Computed values

zircon-type LuVO4 (space group I41/amd), +1.5% uniaxial strain along [001] / PET-OMat-S (machine-learned potential) / atomic volume: 13.1 A^3/atom; vs measured: unstrained LuVO4 (I41/amd): volume = 12.80 Å³/atom (298 K, diffraction)